Computed values

Crystal	Space group	System	Functional	Remark	Highest optical phonon frequency at Γ [1/cm]	measured
BaCaTi2O6	Amm2	-	DFT-PBE	without LO-TO splitting	724	-
orthorhombic calcium selenate	Cmcm, #63	on the lattice of CaSO4	MACE-MPA-0 (machine-learned potential)	without LO-TO splitting	892	-
wurtzite magnesia	P6₃mc, #186	+3.38% shear strain between [1-100] and [11-20]	DFT-PBEsol	without LO-TO splitting	531	unstrained MgO (rocksalt, Fm-3m): highest zone-centre phonon = 396.5 cm⁻¹ (single crystal, 295 K, infrared reflectance)
α-elemental tin	Fd3̄m, #227	-	DFT (LDA)	without LO-TO splitting	195	Sn (diamond cubic (alpha-Sn), Fd-3m): highest zone-centre phonon = 198 cm⁻¹ (film, 300 K, Raman spectroscopy)
RuCoAl2	P4/mmm	-	SevenNet-0 (machine-learned potential)	without LO-TO splitting	359	-
trigonal Mo₃Ti₃CN₅	P3m1, #156	-	MACE-MPA-0 (machine-learned potential)	without LO-TO splitting	602	-
zinc-blende cadmium(II) telluride	-	-2% biaxial strain in the (001) plane	DFT-PBEsol	without LO-TO splitting	148	unstrained CdTe (F-43m): highest zone-centre phonon = 141 cm⁻¹ (Raman scattering)
CrMoB8	C2/m	-	PET-OMat-S (machine-learned potential)	without LO-TO splitting	867	-
InGaSe2	-	sheet	PBE+D3(BJ)	without LO-TO splitting	265	-
rhombohedral Sn₃S₂Se₄	R3, #146	-	PET-MAD-S 1.6+D3(BJ) (machine-learned potential)	without LO-TO splitting	311	-
orthorhombic tantalum nickel sulfide	Cmcm, #63	+1% biaxial strain in the (010) plane, other dimensions held	PET-OMAD-S+D3(BJ) (machine-learned potential)	without LO-TO splitting	408	unstrained Ta2NiS5 (orthorhombic layered, Cmcm): highest zone-centre phonon = 392.6 cm⁻¹ (single crystal, Raman spectroscopy)
rhombohedral zinc germanium dinitride	R3m, #160	at 6 GPa	DFT-PBEsol	without LO-TO splitting	809	ZnGeN2 (Pna21) at ambient pressure: highest zone-centre phonon = 785.9 cm⁻¹ (single crystal, polarized micro-Raman)
Ga4InP4As	R3m	-	PET-MAD-S 1.6 (machine-learned potential)	without LO-TO splitting	383	-
PbRu3O8	C2/m	-	MACE-MPA-0 (machine-learned potential)	without LO-TO splitting	618	-
Ta2O5	Cmmm	+1% uniaxial strain along [010]	DFT-PBEsol	without LO-TO splitting	826	-
K2Nb2O3Se3	R3m	-	SevenNet-l3i5 (machine-learned potential)	without LO-TO splitting	412	-